GGA-PBEsol run on ZrMg3 (space group P4/mmm, #123), neutral Kr interstitial defect, 48-atom simulation cell finished: DOS near EF (about ±0.4 eV) = 0.584 states/eV per atom
TASK run on Ca3SeC3 (space group P-6m2, #187) finished: hole effective mass mh* harmonically averaged over directions = 0.791 mₑ
r²SCAN+SOC run on Al4Nb2La (space group I4/mmm, #139), neutral La-on-Nb antisite defect, 28-atom simulation cell finished: DOS near EF (about ±0.4 eV) = 0.585 states/eV per atom
GGA-PBEsol run on MgCu3Zn2 (space group P63/mmc), (10-10) surface, 10.8 Å film finished: DOS near EF (about ±0.2 eV) = 0.368 states/eV per atom
r²SCAN run on Ga7AlSb8 (space group Pmm2), neutral Ga vacancy (site 3 of 5), 32-atom cell, from the pure elements finished: defect formation enthalpy ΔHf = 2.42 eV
GGA-PBEsol run on Pt2S3Se, S-site Cl (site 3 of 3) in a sheet, on 1 of 18 sublattice sites finished: calculated widest DOS gap near the Fermi level EF = 1.261 eV, calculated gap between the highest occupied and lowest unoccupied levels = 0.000 eV
HSE run on Mg3ZnO4 (space group Imm2), Ga substituting for Zn, 1 in 8 finished: calculated widest DOS gap near the Fermi level EF = 3.947 eV, calculated gap between the highest occupied and lowest unoccupied levels = 0.000 eV
GGA-PBEsol run on Sn13Fe2 (space group P-1, #2) finished: lowest zone-center optical phonon frequency (negative if imaginary) = 31.09 cm⁻¹
r²SCAN run on TiZr2HfN4 (space group P4mm, #99) finished: enthalpy of formation = -1.90 eV atom⁻¹
r²SCAN run on Nb4ZnSi (space group P4/mcc), (101) surface, 3.9 Å film finished: DOS near EF (about ±0.2 eV) = 0.675 states/eV per atom
HSEsol run on InSc6Mg (space group P4/mmm, #123), Sc-site Cd (next to 2 In, 2 Mg and 8 Sc), on 1 of 24 sublattice sites finished: DOS near EF (about ±0.4 eV) = 1.001 states/eV per atom
r²SCAN run on Ni3Mg2B (space group R-3m, #166), Ni-site Al, on 1 of 12 sublattice sites finished: lattice parameter a = 4.850 Å, c lattice constant = 10.40 Å, mean distance between the dopant and its 12 nearest neighbours = 2.584 Å, change in cell volume per atom = 2.132 %
r²SCAN run on CdNaSb (space group P4/nmm, #129), Cd-site Cu, on 1 of 8 sublattice sites finished: energy of substitution = 0.65 eV
GGA-PBEsol run on AlAsSiS, Al-site Ga in a sheet, on 1 of 12 sublattice sites (remark: doubtful) finished: ionization potential (IP) = 5.62 eV
GGA-PBEsol run on Mg4RhCu (space group I422) (remark: without LO-TO splitting) finished: highest phonon wavenumber at q = 0 (without LO–TO splitting) = 289 cm⁻¹
HSE run on InAuPd4(100) surface (space group C2/m, #12), slab thickness = 12.6 Å finished: vacuum work function = 4.52 eV
r²SCAN+D3(BJ) run on Ni2TaS3 (space group P21/m, #11), two-dimensional structure, 1 monolayer finished: vacuum work function = 5.44 eV
HSE run on InSc2S (space group R-3m, #166) finished: DOS near EF (about ±0.2 eV) = 0.390 states/eV per atom, mean carrier speed at the Fermi energy = 5.375 10⁵ m/s
MS-B86bl run on Sr2Cu4GeAs3 (space group P-4m2), neutral Cu vacancy (site 3 of 3), 30-atom cell finished: DOS near EF (about ±0.4 eV) = 0.334 states/eV per atom
rVV10 run on CdAg2P2S6 (space group C2/c, #15) finished: lowest zone-center optical phonon frequency (negative if imaginary) = 19.77 cm⁻¹
DFT-LDA run on half-Heusler CdNaAs(110) surface, slab thickness = 18.4 Å finished: vacuum work function = 3.83 eV
HSE run on Ga2AgLiS4 (space group I-4, #82) finished: D_calc = 3.794 g/cm³, average nearest-neighbor distance = 2.341 Å, lattice parameter a = 5.681 Å, c lattice constant = 10.38 Å, average bond length from Ga to its 4 closest atoms = 2.289 Å
PET-OMat-S (machine-learned potential) run on AlY3 (space group Pm-3m, #221) finished: enthalpy of formation = -0.19 eV atom⁻¹
HSE run on Bi2In2Au3(001) surface (space group C2/m, #12), slab thickness = 5.7 Å (remark: doubtful: it includes the strain energy of another functional's geometry) finished: surface formation energy = 0.22 J/m^2
MACE-MPA-0 (machine-learned potential) run on LuPO4 (space group P4/nbm) finished: enthalpy of formation = -3.05 eV atom⁻¹; vs experimental value: LuPO4 (I41/amd): formation enthalpy -1956 kJ/mol (powder, 298.15 K, oxide-melt solution calorimetry)
AM05 run on CuBaPS4 (space group I-4, #82) finished: electron band mass = 1.47 mₑ
HSE run on Pt7Mo (space group I4/mmm, #139), neutral vacant Pt site (next to 12 Pt), 40-atom simulation cell finished: DOS near EF (about ±0.4 eV) = 0.862 states/eV per atom
GGA-PBEsol run on IrRuO4 (space group I41md, #109) finished: DOS near EF (about ±0.4 eV) = 0.485 states/eV per atom, modulus of rigidity (Hill average) = 103.6 GPa, Hill Young's modulus EH = 277.9 GPa, maximum zone-centre phonon frequency ω_max of the modelled cell = 740.6 cm⁻¹, energy of mixing ΔE_mix (reference states: RuO2 and IrO2, both in space group P42/mnm) = -13.07 meV/atom, polycrystalline Poisson's ratio ν (Hill average) = 0.342
GGA-PBEsol run on AgAu4Pd4(100) surface (space group I4/mmm, #139), slab thickness = 12.7 Å finished: vacuum work function = 5.10 eV
MACE-MPA-0 (machine-learned potential) run on Cu3SbTe4 (space group Pmn21, #31), Sb-site Mo, on 1 of 4 sublattice sites finished: energy of substitution = 0.96 eV
GGA-PBEsol run on Ni2Fe2Mn (space group C2/m, #12) (remark: doubtful) finished: DOS near EF (about ±0.4 eV) = 1.359 states/eV per atom, spin polarisation near the Fermi level = -17.84 %, maximum spin magnetic moment on a single atom = 1.355 Bohr magnetons
r²SCAN run on rock-salt neptunium monotelluride(110) surface, slab thickness = 10.8 Å finished: spin polarisation near the Fermi level = 61.66 %, maximum spin magnetic moment on a single atom = 4.365 Bohr magnetons